Simulation summary

1. HP3-SiS2, +0.5% strain applied along the [100] axis: HSE06 theoretical Eg (direct) 4.366 eV
2. SnGe (F-43m), at 1.5 GPa: HSE06 (remark: doubtful) theoretical Eg (direct) 0.207 eV
3. Cs2WO2S2 (C2/c), under biaxial strain of -2.25% in the (001) plane, other dimensions fixed: PBEsol theoretical Eg (direct) 2.863 eV
4. Cd3Hg2SeTe4 (R3m), (10-10) biaxial strain, ε = -1.6%: HISS theoretical Eg (direct) 0.947 eV, E_strain 3.875 meV/atom, mean in-plane stress (negative in compression) -1.161 GPa
5. CsAlS2 (C2/c), +2.4% [010] uniaxial strain, lateral dimensions fixed: rev-vdW-DF2 theoretical Eg (direct) 3.245 eV
6. w-BN (P63mc), -1.5% uniaxial strain along [11-20]: QSGW theoretical Eg (direct) 11.05 eV [experiment: BN (hexagonal layered, P63/mmc): smallest direct gap 6.36 eV (film, 300 K, photocurrent excitation spectroscopy)]
7. Ga4N3P (Pm): TASK theoretical Eg (direct) 0.415 eV
8. β-InSe (P63/mmc): DD-r2SCANH theoretical Eg (direct) 1.646 eV [experiment: band gap 1.27 eV (300 K, optical absorption)]
9. LuCoH6 (R-3m): DD-RSH-CAM theoretical Eg (direct) 3.464 eV
10. InGaAlN3 (P63mc): HSE06 theoretical Eg (direct) 2.098 eV
11. SnSiO4 (Cmmm), at 10 GPa: mTASK theoretical Eg (direct) 4.575 eV
12. Sr2CaSe3 (P-3m1): DD-RSH-CAM theoretical Eg (direct) 4.300 eV
13. Al4P3As (R3m), pressurized to 6 GPa: HSE06 theoretical Eg (direct) 2.944 eV
14. HfPtS3Te (P3m1): r2SCAN+D3(BJ) theoretical Eg (direct) 1.101 eV
15. Au2HgGeS2Se2 (C2): r2SCAN0 theoretical Eg (direct) 3.333 eV
16. Ga3AlPAs3 (P3m1), -2% biaxial strain in the (0001) plane: LDA theoretical Eg (direct) 0.863 eV
17. SiO2 (C2), (010) biaxial strain, ε = -2.4%: r2SCAN+rVV10 theoretical Eg (direct) 6.285 eV [experiment: unstrained SiO2 (P42/mnm): optical gap 8.75 eV (single crystal, 290 K, optical absorption threshold)]
18. ScAgSe2 (P3m1), cell parameters taken from ScAgS2: HLE17 theoretical Eg (direct) 1.764 eV
19. B7NP6 (I-4m2), -2.4% uniaxial strain along [001]: HSE06 theoretical Eg (direct) 1.190 eV, E_strain 7.089 meV/atom, uniaxial stress (+ tensile, − compressive) -8.671 GPa
20. cubic Mg2Si, pressurized to 6 GPa: r2SCAN theoretical Eg (direct) 2.503 eV [experiment: Mg2Si (Fm-3m) at ambient pressure: smallest direct gap 2.17 eV]
21. Cu2CdSiSeTe3 (Cm), -1% uniaxial strain along [100]: r2SCAN theoretical Eg (direct) 0.684 eV
22. K2NaLiTeSe (I212121): PBEsol theoretical Eg (direct) 2.222 eV
23. MgAl2HfO6 (R3), on the lattice of MgGa2HfO6: HSE06 theoretical Eg (direct) 6.632 eV
24. Sn2Ge3SeTe4 (R3m), (11-20) biaxial strain, ε = -2.4%: HSE06 theoretical Eg (direct) 0.550 eV
25. InTlAl3Sb5 (Imm2): r2SCANh theoretical Eg (direct) 0.990 eV
26. Sr2HfO4 (Pbam): r2SCAN0+SOC theoretical Eg (direct) 6.040 eV
27. TiGe2C3 (P63mc), on the lattice of TiSi2C3: HSE06 theoretical Eg (direct) 2.502 eV
28. HfZrS3Se (Pm), -2% strain applied along the [001] axis: HSE06+D3 theoretical Eg (direct) 1.670 eV, E_strain 3.971 meV/atom, uniaxial stress (+ tensile, − compressive) -2.614 GPa
29. Zn2AlBiO6 (R3): DSH theoretical Eg (direct) 3.464 eV
30. Sc6InN7 (R-3): HSE06 theoretical Eg (direct) 2.579 eV
31. α-Ga2O3 (R-3c), (10-10) biaxial strain, ε = -1.2%: r2SCAN theoretical Eg (direct) 3.936 eV [experiment: unstrained Ga2O3 (α (corundum), R-3c): smallest direct gap 5.3 eV]
32. RbK3Na2As2 (P3m1), -3% [11-20] uniaxial strain, lateral dimensions fixed: N12-SX theoretical Eg (direct) 0.698 eV, E_strain 4.035 meV/atom, uniaxial stress (+ tensile, − compressive) -1.253 GPa